crystal & space group & theory & lattice parameter a [Å] & lattice parameter b [Å] & length of lattice vector c [Å] & measured \\
\hline
NaOsO₃ & No. 62 & HSE06 & 5.367 & 7.561 & 5.322 & a = 5.384, b = 7.58, c = 5.328 Å (synchrotron powder XRD, on the paper's own axes) \\